With r2SCAN, we obtain for tetragonal Ga4 Hf1 Sb4 Zr3 (I4mm, no. 107) a cell volume per atom of 22 A^3/atom.

With MACE-MPA-0 (machine-learned potential), we obtain for cubic Nb3 Rh1 (Pm-3n, no. 223) (+1% (111) biaxial strain) a cell volume per atom of 17 A^3/atom. As measured, unstrained Nb3 Rh1 (Pm-3n) has a volume of 16.73 Å³/atom (diffraction).

Calculations on tetragonal Cu2 Hf1 Rh4 Zr5 (I4mm, no. 107) with HISS yield a cell volume per atom of 17 A^3/atom.

With r2SCAN+D3(BJ)-ATM, we obtain for hexagonal Cu1 La1 O2 (P63/mmc, no. 194) a cell volume per atom of 18 A^3/atom. Measurements on Cu1 La1 O2 (R-3m) find a volume of 18.10 Å³/atom (diffraction).

Calculations on hexagonal Au1 C2 S1 V4 (P-6m2, no. 187) with r2SCAN yield a cell volume per atom of 12 A^3/atom.

With OFR2, we obtain for trigonal Al2 In4 P1 Sb5 (P3m1, no. 156) a cell volume per atom of 31 A^3/atom.

With LDA, we obtain for cubic Al4 N3 P1 (P-43m, no. 215) (+2.25% (001) biaxial strain) a cell volume per atom of 13 A^3/atom.

Calculations on TiSiO4 (Cmmm) (at 20 GPa) with PET-OMAD-S (machine-learned potential) yield a cell volume per atom of 8 A^3/atom.

Calculations on L12 Pt3In (Pm-3m, no. 221) (uniaxial [111] strain of +0.75%) with optB88-vdW yield a cell volume per atom of 17 A^3/atom. Experiment gives unstrained Pt3In (Pm-3m) a volume of 15.86 Å³/atom (diffraction).

With r2SCAN, we obtain for stannite Cu2ZnGeS4 (-0.5% (001) biaxial strain) a cell volume per atom of 18 A^3/atom.

Calculations on monoclinic In2 Nb1 O8 Ta1 (P2, no. 3) (+0.75% (010) biaxial strain) with PBEsol yield a cell volume per atom of 12 A^3/atom.

Calculations on hexagonal Cd2 Mn1 S3 (P63mc, no. 186) (+2% (11-20) biaxial strain) with PBEsol (remark: not the ground state) yield a cell volume per atom of 24 A^3/atom.

Calculations on tetragonal Al1 P1 (P42/mnm, no. 136) with r2SCAN yield a cell volume per atom of 21 A^3/atom.

Calculations on rhombohedral Ag1 C1 N1 S1 (R3m, no. 160) (uniaxial [1-100] strain of +1.5%) with LDA yield a cell volume per atom of 20 A^3/atom. Measurements on unstrained Ag1 C1 N1 S1 (C2/c) find a volume of 17.71 Å³/atom (diffraction).

With PBEsol, we obtain for hexagonal C2 Ga1 Mg1 V4 (P-6m2, no. 187) a cell volume per atom of 12 A^3/atom.

With r2SCAN, we obtain for orthorhombic Ir2 Rh1 Ta3 Zr6 (Cmmm, no. 65) (+1.5% (100) biaxial strain) a cell volume per atom of 19 A^3/atom.

With rigid-ion Morse (force field), we obtain for SnO2 (C2/m) a cell volume per atom of 14 A^3/atom. As measured, SnO2 (P42/mnm) has a volume of 11.92 Å³/atom (diffraction).

With r2SCAN, we obtain for tetragonal Cu1 Rh2 Sc1 (P4/mmm, no. 123) a cell volume per atom of 14 A^3/atom.

With r2SCAN+D3(BJ), we obtain for Cd3Al3Sb3SO2 (Cm) a cell volume per atom of 24 A^3/atom.

With SCAN, we obtain for LiTaOsGe (F-43m) a cell volume per atom of 14 A^3/atom.

Calculations on monoclinic Br4 Cs1 In1 Rb2 (P2/m, no. 10) with r2SCAN+rVV10 yield a cell volume per atom of 41 A^3/atom.

With PBEsol, we obtain for trigonal C6 Nb2 Ta3 Ti1 (P3m1, no. 156) a cell volume per atom of 11 A^3/atom.

Calculations on Pb4GeSn3 (Cmm2) (+1.2% uniaxial strain along [001]) with HSE06 yield a cell volume per atom of 37 A^3/atom.

With PBEsol, we obtain for tetragonal Ag1 In5 (P4/mmm, no. 123) a cell volume per atom of 24 A^3/atom.

Calculations on CdZnHg2STe3 (Amm2) (-2.4% biaxial strain in the (001) plane) with PET-OMat-S (machine-learned potential) yield a cell volume per atom of 32 A^3/atom.

Calculations on MgLaScPt2 (F222) with PET-MAD-S 1.6 (machine-learned potential) yield a cell volume per atom of 22 A^3/atom.

Calculations on hexagonal As1 Ba3 N1 (P63/mmc, no. 194) with optPBE-vdW yield a cell volume per atom of 31 A^3/atom.

With PBEsol, we obtain for cubic Al2 Co1 Fe1 (Fm-3m, no. 225) (under 10 GPa) a cell volume per atom of 11 A^3/atom.

Calculations on trigonal Be1 Cd3 S1 Te3 (P3m1, no. 156) with HSE06 yield a cell volume per atom of 30 A^3/atom.

With PET-OMat-S (machine-learned potential), we obtain for Mo6CuAg (Pm-3) a cell volume per atom of 15 A^3/atom.

With PBEsol, we obtain for orthorhombic As4 Mo2 Ta1 W1 (Amm2, no. 38) a cell volume per atom of 16 A^3/atom.

Calculations on monoclinic P1 S2 (C2, no. 5) with MACE-MPA-0+D3(BJ) (machine-learned potential) yield a cell volume per atom of 24 A^3/atom.